First-principles data

[HSE06+D3(BJ)] AsSe2 [C2/m, No. 12], at 4 GPa: theoretical minimum direct band gap = 1.123 eV
[DFT-HSE06] Mg2InSbO6 [R3], +2% uniaxial strain along [0001]: theoretical minimum direct band gap = 4.073 eV, optical transition energy (median) = 11.27 eV, strain energy = 3.043 meV/atom, uniaxial stress (tension positive) = 4.570 GPa
[DFT-HSE06] BaC2 [C2/m, No. 12]: theoretical minimum direct band gap = 3.485 eV, orientationally averaged effective hole mass (harmonic average) = 4.660 m_e
[DFT-HSE06] rhombohedral BiFeO3, +1% biaxial strain in the (11-20) plane: theoretical minimum direct band gap = 3.615 eV, largest on-site spin moment = 4.065 Bohr magnetons, strain energy = 1.250 meV/atom, mean in-plane stress (negative in compression) = 1.562 GPa; vs experimental value: unstrained BiFeO3 (R3c): ordered moment 3.8 μB (for Fe, approximate)
[DFT-PBEsol] Tl2ZnF4 [I4/mmm], +2% biaxial strain in the (001) plane, other dimensions held: theoretical minimum direct band gap = 3.594 eV
[WC] KCNTe [Pbcm, No. 57]: theoretical minimum direct band gap = 2.657 eV
[sX-LDA] AlIn3Br12 [C2, No. 5], +2.4% biaxial strain in the (100) plane, other dimensions held: theoretical minimum direct band gap = 3.455 eV
[DFT (LDA)] C5H10N2Se2 [C2/c, No. 15], on the lattice of C5H10N2S2: theoretical minimum direct band gap = 2.509 eV
[RS-DDH] pyrite-type ZnO2, +1.5% uniaxial strain along [111]: theoretical minimum direct band gap = 5.222 eV
[DFT-HSE06] YScAl2N4 [R3m, No. 160]: theoretical minimum direct band gap = 2.219 eV
[B3LYP] CsRb3Na2Li2Te4 [Fmm2, No. 42]: theoretical minimum direct band gap = 3.385 eV
[DFT-HSE06] BP [P6_3/mmc, No. 194], +1.5% biaxial strain in the (0001) plane: theoretical minimum direct band gap = 1.395 eV, orientationally averaged effective hole mass (harmonic average) = 0.393 m_e; vs experimental value: BP (F-43m): smallest direct gap 4.25 eV (film, photo- and electroreflectance)
[DFT-r2SCAN] SrSnS2 [Amm2]: theoretical minimum direct band gap = 0.902 eV
[HSE12] HgTe [P42/mnm]: theoretical minimum direct band gap = 0.258 eV; vs experimental value: HgTe (F-43m): band gap 0.0 eV (300 K)
[DFT (LDA)] PbBi2O6 [P-31m, No. 162], at 7.5 GPa: theoretical minimum direct band gap = 0.744 eV
[DFT-PBEsol] CaIrO3-type MgSiO3: theoretical minimum direct band gap = 4.949 eV; vs experimental value: MgSiO3 (enstatite, Pbca): band gap 8.8 eV (300 K, normal-incidence specular reflectance)